DFT (r2SCAN) gives In2Zn4AgCuSe8 [Amm2] a volume of 24.5 Å³ per atom.
r²SCAN+rVV10 predicts that a sheet of Sn2S3Se [Cm] (2 layers) has a calculated minimum direct band gap of 1.408 eV.
DFT-LDA gives a sheet of Ga2SeS [P3m1] (2 layers) a VBM depth below vacuum of 5.74 eV.
HSE06@PBE gives a nanosheet of SnHfSe4 [C2/m] (2L) a calculated minimum direct band gap of 1.707 eV.
PBE+D3(BJ) gives Zn substituting for Sb (next to 3 Se and 3 Te) in Sb4SeTe5 [C2/m] (1 in 12) a substitution energy of 0.21 eV.
GFN1-xTB (tight binding) gives Bi3Te2Se [P3m1] an elastic modulus C44 of 39.85 GPa and an isotropic Poisson ratio (VRH) of 0.359.
LAK predicts that AlGa2In2PAs4 [Cm] (remark: doubtful: it includes the strain energy of another functional's geometry) has an energy of mixing ΔE_mix (reference states: Ga4AlPAs4 and In4AlPAs4, both in space group Imm2) of 12.50 meV atom⁻¹.
DFT (PBEsol) gives a (110) thin film of SnHfS4 (around 8 Å thick, {100} surface in the parent cubic setting, substitutional Se on the outermost S sites) an electron affinity (EA) of 5.31 eV.
DFT (PBE) predicts that a nanosheet of Bi3SbTeSe5 (remark: doubtful: it includes the strain energy of another functional's geometry) has a ΔE_f of -0.30 eV/atom.
DFT (PBE) gives a (110)-oriented Co2VSi surface [Fm-3m] (4.0 Å thick film) a magnetic moment per atom of 0.21 μB per atom.
MACE-MPA-0 (machine-learned potential) predicts that a (11-20)-oriented alpha-AlLiO2 surface (5.7 Å thick film) has a specific surface energy of 1.82 J m-2.
DFT (PBE) predicts that a (11-20)-oriented wurtzite InAs surface (6.5 Å thick film) has a specific surface energy of 0.43 J m-2. Experiment gives InAs (F-43m) a surface energy of 0.43 J/m² (single crystal, (110) face, indentation).
PET-OMAD-S (machine-learned potential) gives ZnCdSSe [P3m1] a volume of 23.5 Å³ per atom.
DFT (PBE) predicts that V_Te^0 (site 3 of 3) in W2SeTe3 [P3m1] (24-site supercell, all Δμ = 0 relative to the elemental phases) (remark: doubtful: it includes the strain energy of another functional's geometry) has a ΔE_f of 2.11 eV.
DFT-LDA gives a neutral Zn-on-Cd antisite in ZnCdC2O6 [R-3] (40-atom cell, from the pure elements) a ΔE_f of -0.31 eV.
DFT (PBEsol) predicts that Mn2AlB2 MAB phase [Cmmm] has a N(E) within ~0.2 eV of E_F of 0.549 states/eV per atom, a spin polarization P close to the Fermi level of 16.63 % and a maximum site-projected spin moment of 0.332 μ_B. In experiments on Mn2AlB2 (Cmmm), the ordered moment is 0.71 μB (for Mn, 1.6 K, neutron powder diffraction).
WC gives Ga2NP [P3m1] (at a (0001) biaxial strain of -2%) a N(E) within ~0.4 eV of E_F of 0.083 states/eV per atom.
DFT (PBE) gives BaCaNb2O6 [P4mm] a lattice parameter a of 5.780 Å and a length of lattice vector c of 4.085 Å.
DFT (PBEsol) predicts that Ga2LuScO6 [Cm] has a volume of 11.7 Å³ per atom.
DFT (r2SCAN) predicts that In3Li [Pm-3m] has a N(E) within ~0.4 eV of E_F of 0.355 states/eV per atom.
DFT (PBE) gives SnLi4O4 [P-1] a volume of 11.4 Å³ per atom.
DFT (PBEsol) predicts that a (110)-oriented GaP surface (17.3 Å thick film) has a VBM depth below vacuum of 5.29 eV. Experimentally, the (110) surface of GaP (F-43m) has an ionisation energy of 6.01 eV ((110) face).
PW91 predicts that a (10-10)-oriented Ga5InP3As3 surface [P31m] (6.0 Å thick film) has a VBM depth below vacuum of 5.53 eV.
PW91 predicts that O_C (next to 6 Mo) in Mo3WC4 [P63/mmc] (1 out of 16) has a N(E) within ~0.4 eV of E_F of 0.306 states/eV per atom.